According to DFT (r2SCAN), the CsCl-type CoFe(110) surface has an E_vac − EF of 4.92 eV.
According to Meep, on r2SCAN, WTiC2 (space group R-3m) has a wire-grid ER (365 nm) of 43.1 dB and a transmittance of the wire-grid polarizer at 365 nm of 62 %.
According to AMSET without the carriers' screening of phonons (r2SCAN's bands fitted to HSE06's, with spin-orbit coupling), MgAg2GeTe4 (space group Pc) has an AMSET electron drift mobility at T = 900 K of 19 cm²/Vs, an n-type Seebeck coefficient S (10¹⁹ cm⁻³, 900 K, AMSET) of -420 uV/K, an electron mobility μe at 900 K along the second-highest-mobility axis (AMSET) of 20 cm²/Vs, a polar optical phonon scattering rate of electrons in the pure crystal at 900 K of 102.7 per ps, a POP share of the total electron scattering rate at 900 K (pure crystal) of 80 % and an electrical conductivity σ calculated with AMSET for 10¹⁹ cm⁻³ electron doping at 900 K of 24 S/cm.
At the HSEsol level, Rb2I4O11 (space group P6_3) shows a ΔEf of -0.63 eV/atom.
According to DFT (r2SCAN), thortveitite-type yttrium pyrosilicate (temperature: 300) has a largest eigenvalue of κ_lat (r2SCAN, phonon BTE, T = 300 K) of 10.67 W/m·K, a direction-averaged phonon thermal conductivity of the isotopically pure crystal at 300 K from the Boltzmann transport equation with r2SCAN of 8.29 W/m·K, a four-phonon contribution to the total scattering rate of heat-carrying phonons at 300 K (BTE, r2SCAN) of 17.0 %, a phonon mean-free-path at a normalised accumulated thermal conductivity of 0.5 at 300 K (Peierls–Boltzmann equation, r²SCAN) of 35.0 nm, a lattice thermal conductivity κa at 300 K from r2SCAN BTE calculations of 10.61 W/m·K and a component of the lattice thermal conductivity tensor along b at 300 K (DFT-r2SCAN, BTE) of 6.15 W/m·K. As measured, it has a thermal conductivity of 5.4 W/(m K) (295 K).
According to HSE06+D3, Mg2CdCl6 (space group C2/m) has a ΔEf of -1.85 eV/atom.
According to Ziman's formula (on r2SCAN's electron-phonon coupling, with PBEsol's spin-orbit correction), AgPtCa2 (space group Fm-3m) (spin-orbit: if heavy) has a relative increase in electron-phonon resistivity with temperature at 300 K in r²SCAN (spin-orbit correction included, if any) of 0.344 % per K.
According to r2SCAN+rVV10, from the optical spectrum, AlCuAgLiSe4 (space group I-4) has a free-carrier plasma energy of 2.46 eV.
At the r2SCAN+D4, with independent particles level, TiTe5 (space group Cmcm) shows a film k at 248 nm of 1.85 and a film refractive index at 248 nm of 1.34.
According to DFT (r2SCAN), Al3Mg2Si5 (space group Pm) has a B0 of 68 GPa.
At the Boltzmann equation in r2SCAN level, zinc-blende beryllium oxide (temperature: 300, grain: 20) shows an orientation-averaged phonon thermal conductivity at 300 K from r²SCAN Boltzmann transport calculations of 458.46 W/m·K, a smallest eigenvalue of the κL tensor at 300 K (r2SCAN-BTE) of 458.46 W/m·K, a max-to-min anisotropy ratio of the phonon thermal conductivity at 300 K from r²SCAN BTE calculations of 1.00, a r2SCAN BTE mode-averaged phonon linewidth normalized by frequency at 300 K of 0.16 %, a fraction of the phonon thermal conductivity carried by interband tunneling at 300 K (r2SCAN BTE) of 0.24 % and a r²SCAN κl,avg at T = 300 K and grain size d = 20 nm of 64.2 W/m·K. As measured, BeO (wurtzite, P63mc) has a thermal conductivity of 250 W/(m K) (ceramic).
According to DFT-PBEsol, indium monoxide (InO) (space group R-3m) has a volume of 15.3 Å^3/atom.